Task: estimate the r²SCAN result for an O atom (bonded to 2 In and 2 Zn; 2.70 Å from the defect) at an O vacancy (charge 0; the missing O was bonded to 3 In and 1 Zn; nearest metals In at 1.7 Å, Zn at 1.7 Å, In at 2.3 Å, In at 2.6 Å and Ga at 3.6 Å) in amorphous InGaZnO₄ (a-InGaZnO₄) (remark: not checked against measurements; a learned potential made the glass; with the core hole its sign may differ).
Answer: initial-state O 1s binding-energy shift (relative to its element's mean in the defect-free film) 0.59 eV and initial-state O 1s binding-energy shift (relative to the same atom without the defect) 0.30 eV

Q: What does DD-r2SCAN give for substitutional Os on the Si site (OsSi) in quartz (SiO₂) (space group P3₂21) (net spin 2 μB at charge +2 and 1 μB at charge +1) (remark: the spin is unsure)?
A: The mass-weighted displacement ΔQ between the charge states (+2/+1) is 3.49 amu^½ Å and the largest displacement of an atom between the charge states (+2/+1) is 0.37 Å.

Task: estimate the transition-state theory on rev-vdW-DF2//r2SCAN+rVV10 result for HfI4 adsorbed on a full inhibitor layer of trimethoxy(propyl)silane (bound by Si(nPr)(OMe)3 + H* → SiC5H13O2* + CH4O; 2.5 per nm²), less one molecule per cell, on amorphous HfO₂ with 6.7×10¹⁴ OH/cm² (1.19 nm² cell, gas at 10 Pa) (remark: not checked against measurements; one patch of a glass that a learned potential made; with estimated vibrations).
Answer: log10 of the equilibrium fractional coverage by the intact molecule, ignoring reactions (250 °C) -3.6

Q: What does GGA-PBEsol give for adsorbed atomic F on the (0001) surface of Ru (space group P6₃/mmc) (unreconstructed, with the A step (close-packed, with a square microfacet), on the vicinal (01-19) surface with terraces 10.5 Å wide on average, between A and B steps in turn, one F per 8.1 Å of step) (remark: not checked against measurements)?
A: The binding energy to the step (from its best terrace site to its best step site, positive if it gathers at steps) is 0.54 eV, the change in the step energy per length (on moving the F from the terrace to the step) is -67 meV/Å, the log10 of the ratio of its best step site's occupancy to its best terrace site's (dilute Boltzmann estimate at 25 °C) is 9.2, the log10 of the ratio of its best step site's occupancy to its best terrace site's (dilute Boltzmann estimate at 200 °C) is 5.8 and the log10 of the ratio of its best step site's occupancy to its best terrace site's (dilute Boltzmann estimate at 400 °C) is 4.1.

Q: What does rev-vdW-DF2 give for Mo(111): cyclo[C(CH₂CH₃)CHCH(O)CHCHCH]* → cyclo[C(CHCH₃)CHCH(O)CHCHCH]* + H* (remark: this method missed its lab check)?
A: The activation barrier from the adsorbed reactant is 0.19 eV.

Q: What does r²SCAN give for interstitial H in Mo3Si (space group Pm-3n) (another low site, H next to 1 Si and 3 Mo, 1.63 Å from the nearest ideal Si site)?
A: The shortest H-Si distance is 1.78 Å and the shortest H-Mo distance is 1.79 Å.

Q: What does B2GP-PLYP-D3(BJ)//ωB97X-D3(BJ) give for the reaction GeCl₄(g) → GeCl₃(g) + Cl(g) (remark: not checked against measurements)?
A: The bond dissociation energy at 0 K is 3.76 eV.

Q: What does r2SCAN-D4//ωB97X-D3(BJ) give for the SnH₃⁻ + SiH₃⁺ ion-pair channel of gas-phase SnH₃(SiH₃) under electron impact (remark: not checked against measurements)?
A: The thermochemical threshold energy at 0 K is 9.14 eV.

Q: What does HSE06-D3(BJ)//r2SCAN+rVV10 with a ωB97M-V cluster correction give for the etch step (*Si)3Si• + C2F6(g) → (*Si)3SiF + CF3(CF2)(g) (the dangling bond taking F from C2F6) on Si(111) terminated with one F per outermost Si atom (1.15 nm² cell) (remark: not checked against measurements)?
A: The adsorption energy before reaction (negative if bound) is -0.20 eV, the reaction energy (from the separated reactants to the separated products) is -0.32 eV, the reaction energy (from the separated reactants to the adsorbed products, before desorption) is -0.47 eV and the desorption energy of the gaseous product is 0.14 eV.

Q: What does r2SCAN on HSE06 geometries give for substitutional Au on the Si site (AuSi) in β-Si₃N₄ (charge +1, spin 1, about C1 symmetry, nucleus: N with 2 Si at 1.74 to 1.75 Å and 1 Au at 2.04 Å, 2.98 Å from the atom with the most spin)?
A: The quadrupole coupling eQVzz/h of ¹⁴N is 4.48 MHz and the net spin on the atom (in its Voronoi cell) is 0.158 electrons.

Q: What does HSE06 on r2SCAN geometries give for a Zn atom (bonded to 4 O at 1.96 to 2.03 Å) in amorphous In-Ga-Zn oxide (In:Ga:Zn = 1:1:4) (defect-free, quenched sample 3) (remark: such values missed their lab check; a learned potential made the glass)?
A: The quadrupole coupling C_Q of ⁶⁷Zn is 17.9 MHz.

Task: estimate the rev-vdW-DF2//r2SCAN+rVV10 result for the etch step (*Ge)GeCl3 + HCl(g) → *GeH + GeCl4(g) (HCl breaking the last Ge-Ge back bond; once the site has reacted with 2 HCl) on Ge(111) terminated with one Cl per outermost Ge atom (1.25 nm² cell) (remark: not checked against measurements; includes the strain of a crowded layer; other bonds change too).
Answer: reaction energy (from the separated reactants to the separated products) -1.13 eV, reaction energy (from the separated reactants to the adsorbed products, before desorption) -1.56 eV and desorption energy of the gaseous product 0.43 eV

Q: What does detailed balance with unit sticking on r2SCAN+rVV10//rev-vdW-DF2 give for Ir(MeCp)(chd) adsorbed on Ir(211) (chd: 1,3-cyclohexadiene) (remark: the same calculation in rev-vdW-DF2 missed its lab check on binding energies; some starts fell apart, so it may be short-lived)?
A: The log10 of the desorption rate constant in s⁻¹ (200 °C) is -40.3, the log10 of the desorption rate constant in s⁻¹ (300 °C) is -29.8 and the log10 of the desorption rate constant in s⁻¹ (400 °C) is -22.5.

Task: estimate the RPBE result for a single Cu adatom at an Ta-substituted B-type step of Cu(111), with every second edge atom replaced by Ta (remark: the adatom is metastable, as it's lower once it enters or rearranges the surface; the added element's arrangement is assumed).
Answer: energy at the step's foot relative to the terrace -0.773 eV

Q: What does r2SCAN on HSE06 geometries give for interstitial N in monoclinic ZrO2 (space group P21/c) (charge +2, spin 1/2, about C1 symmetry, nucleus: Zr with 7 O at 2.04 to 2.46 Å, 3.3 Å from the atom with the most spin) (remark: the isotropic part is numerically unsure by about 3 MHz; the isotropic part lacks core polarization; in a test radical the isotropic part was over 25% off the all-electron value)?
A: The isotropic ⁹¹Zr hyperfine coupling a is -7.36 MHz.

Q: What does ωB97M-V//PBE0-D3(BJ) give for the gas-phase reaction SnCl2(C2H4) → SnCl2 + C2H4 (remark: not checked against measurements; a ligand is only loosely held)?
A: The bond dissociation enthalpy at 298 K is 31.7 kJ/mol, the Gibbs energy of reaction at 298 K and 1 bar is -5 kJ/mol, the Gibbs energy of reaction at 500 K and 1 bar is -33 kJ/mol and the Gibbs energy of reaction at 700 K and 1 bar is -59 kJ/mol.

Q: What does RPBE on r2SCAN+rVV10 geometries give for lone Ta atom on a substrate-free pristine hexagonal bilayer SiO₂ membrane (remark: the same calculation in r2SCAN+rVV10 missed its lab check; a lower path may be missing)?
A: The energy relative to the free atom (at the transition state for passing through) is 1.51 eV.

Task: estimate the transition-state theory on HSE06-D3(BJ)//r2SCAN+rVV10 result for the reaction SiMe2(NMe2)2 → SiC6H18N2(H)* (in which the surface's O-H bond parts, with what it took from the surface in brackets; SiMe2(NMe2)2 = bis(dimethylamino)dimethylsilane) on amorphous MoO3 with 4.1 OH per nm² (a model of molybdenum's native oxide) (1.46 nm² cell, gas at 10 Pa) (remark: r2SCAN+rVV10 missed its lab check on sticking probabilities; an electron probably moves on adsorption; no saddle was found; one patch of a glass that a learned potential made; the adsorbed molecule is an ion; the product can fall back, so it assumes a further step that takes 1 s).
Answer: log10 of the net rate per site in s⁻¹, ignoring competing reactions (150 °C) 3.7, log10 of the net rate per site in s⁻¹, ignoring competing reactions (250 °C) 0.2, log10 of the net rate per site in s⁻¹, ignoring competing reactions (350 °C) -2.2 and log10 of the net rate per site in s⁻¹, ignoring competing reactions (450 °C) -3.9

Task: estimate the CCSD(T)//ωB97X-D3(BJ) result for the gas-phase dissociation InMe(OMe)2 → InMe(OMe) + OCH3 (remark: not checked against measurements).
Answer: bond dissociation energy at 0 K 3.19 eV

Task: estimate the GGA-PBEsol result for the (111) surface of Rh (space group Fm-3m) (unreconstructed) (remark: not checked against measurements).
Answer: work function 5.29 eV
When it is measured, the work function is 5.4 eV (fcc, (111) face).

Task: estimate the r2SCAN+rVV10 result for the reaction Si-CH3 + H2O → Si-OH + CH4 of one molecule with one Si-CH3 bond in organosilicate glass (SiCOH) in porous form (methyl:Si = 2:3, cell formula Si₂₇C₁₈O₄₅H₅₄) (at one 1.84 Å bond picked for a low transition state, with the attacked Si bonded to 3 O and 1 C, and the leaving C to 3 H and 1 Si at angles of 110°, 111° and 111° to the bond, at the transition state) (remark: the glass is a bond-switching model).
Answer: imaginary wavenumber with the rest of the glass held still 1160 cm-1, distance from the attacked Si to the leaving C 2.18 Å, distance from the attacked Si to the molecule's O 1.77 Å, distance from the molecule's O to the transferred H 1.12 Å and distance from the leaving C to the transferred H 1.50 Å

Task: estimate the r2SCAN+rVV10 result for the reaction H(surface) + 1/2 Br2(g) → Br(surface) + 1/2 H2(g) on Si₀.₅Ge₀.₅(100)-(2×1), with one H on each dimer atom, after replacing 4.9 H per nm² by Br (1.23 nm² cell) (remark: this method missed its lab check on metals; one random arrangement of the alloy).
Answer: mean reaction energy (from zero up to this coverage) -1.39 eV

Q: What does r2SCAN+rVV10 give for Ruddlesden-Popper Sr₃Ti₂O₇ in which potassium occupies 2 of the Sr sites and tantalum occupies 2 of the Ti sites in each 2-formula-unit cell (lowest arrangement found, stress-free, space group C2, the ideal Ruddlesden-Popper cell's axes a ≤ b) (remark: not checked against measurements; includes local shifts around the defects)?
A: The mean polar displacement of Ti along a is 0.000 Å, the mean polar displacement of Ti along b is 0.000 Å, the mean polar displacement of Ti along c is 0.115 Å and the ionic polarization from formal charges is 11.4 μC/cm².

Q: What does r2SCAN+rVV10 give for an O vacancy near the interface of monoclinic HfO2(001) on amorphous SiO2 (2.2 Å into the amorphous SiO2 from interface 1, total charge 0, reaction: Si-Si + H2O → Si-OH + H-Si) (remark: one path at one site in one model; an end point may not be fully relaxed; may include a change elsewhere in the stack; not checked against measurements)?
A: The reaction energy (final less initial state) is -1.07 eV.

Q: What does PBEsol ΔSCF on HSE06 geometries give for a Si atom (bonded to 1 H at 1.48 Å and 4 O at 1.69 to 1.81 Å; bonded to the added H; 2.6 Å into the amorphous SiO2 from the interface) at interstitial H (charge -1; 3.8 Å into the amorphous SiO2 from the interface) in a stack of SiO₂ on (001) silicon (model 2) (remark: atoms' shifts narrowly missed their lab check; one small model of the interface; the frozen core made Si's shifts 12% too large in test molecules; includes this model's interface dipole)?
A: The core-level Si 2p binding-energy shift (relative to the mean line inside the Si without the defect) is 2.09 eV, the initial-state part of the Si 2p shift (relative to the mean line inside the Si without the defect) is 0.17 eV and the final-state (screening) part of the Si 2p shift (relative to the mean line inside the Si without the defect) is 1.92 eV.

Task: estimate the r2SCAN+rVV10 result for wurtzite-structure GaN with 16.7% of its cation sites occupied by In ((0001) film at +3% biaxial strain, one quasi-random Ga40In8N48 cell) (remark: not checked against measurements).
Answer: static permittivity perpendicular to c (at fixed strain) 11.21 and static permittivity along c (at fixed strain) 11.70

Task: estimate the HISS result for an O vacancy with added 2 F near the interface of HfO2 on Si(001) (0.3 Å into the amorphous HfO2 from interface 1, the upper (001) face of Si against HfO2) (remark: one site in one model; the defect moves or rebonds away from this site; a nearby site is lower; not checked against measurements).
Answer: binding energy (positive if bound) relative to 2 free F atoms (charge 0 before and after) 9.98 eV, binding energy (positive if bound) relative to 2 free F atoms (Fermi level at the VBM of Si) 9.98 eV, binding energy (positive if bound) relative to 2 free F atoms (Fermi level at mid-gap of Si) 9.98 eV and binding energy (positive if bound) relative to 2 free F atoms (Fermi level at the CBM of Si) 9.98 eV

Task: estimate the r2SCAN + T-matrix and Boltzmann transport result for Sb on C's site in 3C-SiC (space group F-43m) (charge +1, no free-carrier scattering, 1e20 defects/cm³) (remark: this method missed its lab check on dopants that give free carriers; the defect's scattering is probably a little low; may not be converged in the phonon mesh).
Answer: lattice thermal conductivity at 300 K (free paths limited by boundaries to 20 nm) 28.4 W/(m K), lattice thermal conductivity at 300 K (free paths limited by boundaries to 100 nm) 59.2 W/(m K) and lattice thermal conductivity at 300 K (free paths limited by boundaries to 1000 nm) 91.5 W/(m K)

Q: What does GGA-PBEsol give for a single Ru adatom on one layer of pseudomorphic Au on W(110) (remark: not checked against measurements; the added element's arrangement is assumed)?
A: The hopping diffusion barrier in the easiest direction is 0.529 eV and the barrier for exchange with a surface atom is 0.687 eV.

Q: What does ωB97M-V//ωB97X-D3(BJ) give for gaseous OAc (name: the neutral radical of the acetato ligand)?
A: The adiabatic electron affinity is 3.23 eV.

Q: What does transition-state theory on rev-vdW-DF2//r2SCAN+rVV10 give for the reaction Ru(EtCp)2 → C14H17Ru* + H* (by C-H scission, on the surface's metal atoms; Ru(EtCp)2 = bis(ethylcyclopentadienyl)ruthenium) at a full inhibitor layer of hexanethiol (bound by HexSH → C6H13S* + ½ H2; 5.6 per nm²), less one molecule per cell, on clean (100) surface of TiN (1.78 nm² cell, gas at 10 Pa) (remark: not checked against measurements; from a constrained structure, not a true saddle; the final products' energy is unknown; with estimated vibrations)?
A: The log10 of the net rate per site in s⁻¹, ignoring competing reactions (150 °C) is -34.6, the log10 of the net rate per site in s⁻¹, ignoring competing reactions (250 °C) is -28.2 and the log10 of the net rate per site in s⁻¹, ignoring competing reactions (350 °C) is -23.8.

Task: estimate the ωB97M-V/SMD//B3LYP-D4 result for the aqueous cleavage of the Si-H bond of Si(BH3⁻)(SiH3)(OH)-H (a cluster model of silicon with boron) by HF (3 further explicit waters, etchant at 1 mol/L, associative path) (remark: this method missed its lab check).
Answer: Gibbs energy barrier at 25 °C (largest rise from the reactants or any minimum reached first) 109.4 kJ/mol, log10 of the Eyring rate per bond in s⁻¹ (25 °C, 1 mol/L of etchant) -6.4 and log10 of the second-order Eyring rate constant per bond in L mol⁻¹ s⁻¹ (25 °C, dilute limit) -6.4